First-principles data

Task: estimate the DFT-PBEsol result for hexagonal GeHfRh in P-62m (-3% biaxial strain in the (0001) plane, other dimensions held).
Answer: electronic DOS in a window of about ±0.2 eV centered on the Fermi energy 0.549 states/eV per atom, energy difference ΔE with respect to the unstrained lattice 42.54 meV per atom and average of the two in-plane principal stresses (tension taken as positive) -15.32 GPa

Q: What does HSE06@PBE give for rhombohedral AlGaO3 in R32?
A: The calculated bandgap is 5.9 eV.
When AlGaO3 (alloy, R-3c) is measured, the band gap is 6.45 eV (film, XPS energy-loss onset).

Task: estimate the MACE-MPA-0 (machine-learned potential) result for tetragonal O6PbRuSr2 in P4/mmm.
Answer: incompressibility 121 GPa

Task: estimate the DFT-PBEsol result for monoclinic GaO3Sc in C2/m (+1.12% shear strain between [001] and [010]).
Answer: average nearest-neighbor distance 1.888 Å, shortest Ga–X distance (X in the first shell) 1.837 Å and maximum distance from Ga to its first-shell neighbors 1.866 Å